DFT results

| Formula | Symmetry | Case | lab value | Theory | Remark | Result |
|---|---|---|---|---|---|---|
| AgGeNO | Pmc21 | - | - | DFT (PBEsol) | - | mean electronic relative permittivity 5.640; long-wavelength refractive index (mean over directions) 2.375 |
| LaAgCdAs2 | P3m1 | - | - | DFT (r2SCAN) | - | mean electron mass 0.16 electron masses |
| zircon scandium orthovanadate | - | external pressure of 8 GPa | ScVO4 (I41/amd) at ambient pressure: optical gap 3.49 eV (77 K, lowest band of the luminescence excitation spectrum) | DFT (r2SCAN) | - | calculated band gap 3.08 eV |
| Ag<sub>5</sub>Sr | F-43m | - | - | DFT (r2SCAN) | - | electron-phonon coupling constant λ 0.428; electrons' mean free path at 300 K 8.589 nm |
| Tl<sub>2</sub>MgCaBr<sub>6</sub> | R-3 | - | - | MACE-MPA-0 (machine-learned potential) | - | shear modulus (Hill average) 9.11 GPa; Young's modulus (Hill average) 23.83 GPa; elastic constant C11 36.03 GPa; elastic constant C12 18.39 GPa; elastic constant C13 13.60 GPa; elastic constant C33 26.95 GPa |
| Pd<sub>2</sub>Nb | Immm | (100) in-plane biaxial strain of -2% | - | DFT (PBEsol) | - | density of states within about 0.2 eV of the Fermi level 0.608 states/eV per atom; mean Fermi velocity 5.192 10⁵ m/s; energy relative to the unstrained cell 14.29 meV/atom; mean in-plane stress, positive in tension -7.176 GPa |
| Zn<sub>3</sub>SrSi | I4mm | - | - | HISS | without LO-TO splitting | top optical phonon 299 cm⁻¹ |
| Cd2Hg3Te5 | R3m | -3% biaxial strain in the (0001) plane, other dimensions held | - | Stillinger-Weber (force field) | without LO-TO splitting | top optical phonon 208 cm⁻¹ |
| Rh<sub>10</sub>RuFe | C2/m | - | - | hybrid DFT (HSE06) | not the ground state; doubtful | volume 13.5 Å³ per atom |
| Ru<sub>2</sub>YP<sub>2</sub> | I4/mmm | under +1.12% shear between [100] and [001] | - | PET-OMat-S (machine-learned potential) | - | lowest optical phonon at the zone centre (negative if imaginary) 114.1 cm⁻¹ |
| lanthanum copper oxysulfide | P4/nmm | - | band gap 3.1 eV (ZrCuSiAs type) | PBE0 | - | calculated smallest direct gap 3.657 eV |
| ordered Ag<sub>2</sub>ZnSiSe<sub>1.5</sub>S<sub>2.5</sub> | P1 | +4.5% [100] uniaxial strain | - | PET-OMAD-S (machine-learned potential) | - | energy relative to the unstrained cell 11.00 meV/atom; uniaxial stress, positive in tension 3.646 GPa |